Computed values

crystal & space group & system & functional & remark & result & experimental value \\
\hline
MgCu2-type ZrZn₂ & - & - & DFT-PBEsol & - & V/N 16 Å^3/atom & volume = 16.86 Å³/atom (diffraction) \\
CaBi₂SnO₆ & No. 148 & - & DFT-PBE & doubtful & mh* (harmonic average over directions) 4.674 mₑ & - \\
LaYTa2O8 & C2 & - & DFT-PBE & - & cell parameter a 7.154 Å; lattice parameter b 11.31 Å; length of lattice vector c 5.146 Å; density ρ 7.463 g/cm³; mean nearest-neighbour distance 1.987 Å; ∠(a, c) of the conventional cell 129.9 ° & - \\
MnFePd & No. 156 & - & DFT-PBEsol & not the ground state & density ρ 9.041 g/cm³; mean nearest-neighbour distance 2.573 Å; cell parameter a 2.707 Å; length of lattice vector c 6.287 Å; average nearest-neighbor distance at the 12-coordinate Pd site 2.678 Å & - \\
hexagonal Laves phase NbFe₂ & - & - & SevenNet-0 (machine-learned potential) & - & V/N 13 Å^3/atom & - \\
La₃FeAl₂O₉ & No. 123 & at 12 GPa & DFT-r2SCAN & doubtful: the k-mesh, or the interpolation on it, may be too coarse & net spin moment 0.2 μB per atom & - \\
K₂AgBi & No. 63 & - & DFT-PBEsol & - & electron band mass 0.16 mₑ & - \\
SnSiGe₂ & No. 160 & - & DFT-PBE & - & electronic DOS in a window of about ±0.2 eV centered on the Fermi energy 0.056 states/eV per atom & - \\
Ni₃Si (trinickel silicide) & No. 221 & on the lattice of Ni3Ge & DFT-PBE & - & highest spin moment of any atom 0.000 μ_B; polarization-averaged intraband plasma energy 1.680 eV; orientationally averaged ρλ figure of merit 26.58 10⁻¹⁶ Ω m²; polycrystalline Poisson's ratio ν (Hill average) 0.271; longitudinal sound velocity vl (polycrystalline) 6.024 km/s; speed of sound (shear waves, polycrystal) 3.377 km/s & - \\
CuGaSiO₄ & No. 9 & - & DFT-r2SCAN & without LO-TO splitting & ω_max(Γ) 1006 cm⁻¹ & - \\
ZrGeO₄ (zirconium germanate) & No. 13 & - & DFT-PBE & - & V/N 13 Å^3/atom & ZrGeO4 (I41/a): volume = 10.41 Å³/atom (diffraction) \\
δ-AuSn & - & +2% uniaxial strain along [11-20] & DFT (LDA) & - & calculated bandgap energy 0.0 eV & unstrained AuSn (B8_1, P63/mmc): band gap = 0 eV (a metal, no gap) \\